| formula | space group | system | theory | remark | result | expt. |
|---|---|---|---|---|---|---|
| Ba3TiSn2O9 | P-3m1, no. 164 | - | r2SCAN+D3(BJ)-ATM | - | mean electronic dielectric constant ε∞ 4.664; zero-frequency electronic refractive index (directional average) 2.159; refractive index difference ne − no -0.009 | - |
| BaMo2O4 | Imma | - | DFT-r2SCAN | doubtful | orientationally averaged effective hole mass (harmonic average) 1.892 m_e | - |
| YCo3B2 | P6/mmm | on the lattice of ScCo3B2 | HSE12s | - | density of states N(E) averaged over approximately EF ± 0.2 eV 0.169 states/eV per atom; spin polarization ratio near the Fermi energy -0.72 %; maximum atom-resolved spin moment 0.491 μ_B | - |
| rhombohedral alite (Ca3SiO5) | - | uniaxial strain ε = +0.5% along [0001] | DFT-r2SCAN | - | static εr 9.6 | - |
| CdSiP2 | I-42d | +3.6% uniaxial strain along [110], other dimensions held | DFT-r2SCAN | without LO-TO splitting | highest phonon wavenumber at q = 0 (without LO–TO splitting) 460 cm⁻¹ | - |
| HgGaSe2 | R-3m, no. 166 | - | MS2 | - | density of states N(E) averaged over approximately EF ± 0.2 eV 0.197 states/eV per atom; average electron speed at the Fermi level 11.08 10⁵ m/s | - |
| Mg2La2Ag2SiGe3 | C2, no. 5 | - | HISS+SOC | - | volume 21.1 Å3/atom | - |
| Ga3In2Bi3Sb2 | C2, no. 5 | - | PET-OMat-S (machine-learned potential) | - | G_Hill 18.97 GPa; modulus of elasticity (Hill average) 48.15 GPa; maximum zone-centre vibrational frequency of the computational cell 187.6 cm⁻¹; Poisson's ratio (Voigt–Reuss–Hill average) 0.270; isotropic aggregate VP 3.096 km s⁻¹; transverse elastic wave velocity in the polycrystal 1.739 km s⁻¹ | - |
| WRu2Zn | Fm-3m, no. 225 | - | DFT-HSE06 | - | density of states N(E) averaged over approximately EF ± 0.2 eV 0.062 states/eV per atom | - |
| γ′-TiCo3 | - | - | WC | - | magnetization M 0.68 Bohr magnetons per atom | - |
| Al4N2PAs | I-42m, no. 121 | - | PET-OMat-S (machine-learned potential) | - | frequency of the lowest Γ-point optical mode (negative values denote imaginary frequencies) 179.7 cm⁻¹ | - |
| In3P2As | P-3m1 | +1% uniaxial strain along [0001], other dimensions held | MS-B86bl | - | density of states N(E) averaged over approximately EF ± 0.2 eV 0.460 states/eV per atom | - |
| V4FeW3 | Im-3m, no. 229 | +5.4% [110]/[001] shear strain | DFT-HSE06 | - | density of states N(E) averaged over approximately EF ± 0.2 eV 0.364 states/eV per atom; strain-induced change in total energy 9.941 meV/atom; shear stress 5.054 GPa | - |
| KMgCuS2 | P2/c, no. 13 | at 3 gigapascals | DFT-HSE06 | without LO-TO splitting | highest phonon wavenumber at q = 0 (without LO–TO splitting) 423 cm⁻¹ | - |
| Cu3VS3Se | R3m, no. 160 | - | PET-MAD-S 1.6 (machine-learned potential) | without LO-TO splitting | highest phonon wavenumber at q = 0 (without LO–TO splitting) 424 cm⁻¹ | - |
| orthorhombic SnS | Pnma, no. 62 | +3% (100) biaxial strain | DFT-PBEsol | doubtful: it relaxed to a cell whose proportions differ from the given one's by over 8% | volume 24.3 Å3/atom | unstrained SnS (Pnma): volume = 24.31 Å³/atom (diffraction) |
| D022 NbAl3 | - | - | revTPSS | - | volume 15.7 Å3/atom | - |
| trigonal Se | - | uniaxial strain ε = +0.75% along [1-100] | rVV10 | doubtful: it relaxed to a cell whose proportions differ from the given one's by over 8%; without LO-TO splitting | highest phonon wavenumber at q = 0 (without LO–TO splitting) 194 cm⁻¹ | unstrained Se (trigonal, P3121): highest zone-centre phonon = 237 cm⁻¹ (A1 mode, Raman scattering) |
| Au2MnGeSe4 | I-42m, no. 121 | - | DFT-HSE06 | - | magnetization M 0.62 Bohr magnetons per atom | - |
| InBNP | P3m1, no. 156 | at 2.5 gigapascals | MS1 | - | volume 13.7 Å3/atom | - |
| In4Al3Sb3As4 | R3m, no. 160 | - | DFT-PBEsol | - | crystallographic density Dx 5.026 g/cm3; mean nearest-neighbor separation 2.593 Å; lattice parameter along the a axis 4.313 Å; length of lattice vector c 74.16 Å; average distance from the Al site to its 4 nearest neighbors 2.580 Å | - |
| Ca2Pt3Ag | R-3m, no. 166 | - | DFT-PBEsol | without LO-TO splitting | highest phonon wavenumber at q = 0 (without LO–TO splitting) 240 cm⁻¹ | - |
| Co4Hf3Ga | Im-3m, no. 229 | - | DFT-PBEsol | - | magnetization M 0.21 Bohr magnetons per atom | - |
| Ba2CdTeO6 | R-3 | +3.6% biaxial strain in the (0001) plane, other dimensions held | TASK | - | calculated min. direct gap 2.131 eV | unstrained Ba2CdTeO6 (I4/m): band gap = 3.3 eV (powder, diffuse reflectance) |
| Sn3Bi2Se6 | P-31m, no. 162 | - | PET-OMAD-S (machine-learned potential) | - | formation energy per atom -0.36 eV/atom | - |
| Sr3Zn3BiAs2H3 | R3, no. 146 | at 5 gigapascals | DFT-HSE06 | - | relative volume change -8.738 % | - |
| Rb2H2S | C2/c, no. 15 | - | SevenNet-l3i5+D3(BJ) (machine-learned potential) | - | bulk modulus K 14 GPa | - |
| CdPbSe2 | P4/mmm, no. 123 | - | vdW-DF2 | - | formation energy per atom -0.59 eV/atom | - |
| MnPd2Pb | Fm-3m, no. 225 | +2.4% biaxial strain in (001), no Poisson relaxation | DFT-HSE06 | - | frequency of the lowest Γ-point optical mode (negative values denote imaginary frequencies) 71.95 cm⁻¹ | - |
| MgSiPAs | Cc, no. 9 | - | DFT-r2SCAN | - | conduction-band effective mass 0.35 m_e | - |
| MoV5 | Cmmm | - | DFT-HSE06 | - | calculated E_gap 0.00 eV | - |
| Sc2C | P-3m1, no. 164 | -1% (0001) biaxial strain | DFT-r2SCAN | - | εzz (z normal to the (0001) plane) 0.186 % | - |